[BLYP] ScPdP (Pnma) (remark: doubtful: it includes the strain energy of another functional's geometry): heat of formation = -1.1 eV/atom
[DFT (LDA)] Au₄In₄TeSe₇ (Pm): conduction-band effective mass = 0.33 m0
[BEEF-vdW] VSn₄S₅Se₅ (P3m1), Va_Sn× defect (site 3 of 4), 45-atom cell: D(E) averaged from about 0.4 eV below to about 0.4 eV above EF = 0.456 states/eV per atom, near-EF spin polarization = 24.37 %, total spin moment ms of the cell = 6.337 μ_B
[TASK] GeO2 (Pna21), neutral H interstitial, 24-atom cell: computed maximum gap around the Fermi energy = 5.147 eV, computed HOMO-LUMO energy gap ΔEHL = 0.000 eV [experiment: undoped GeO2 (rutile, P42/mnm): band gap 4.68 eV (10 K, optical absorption)]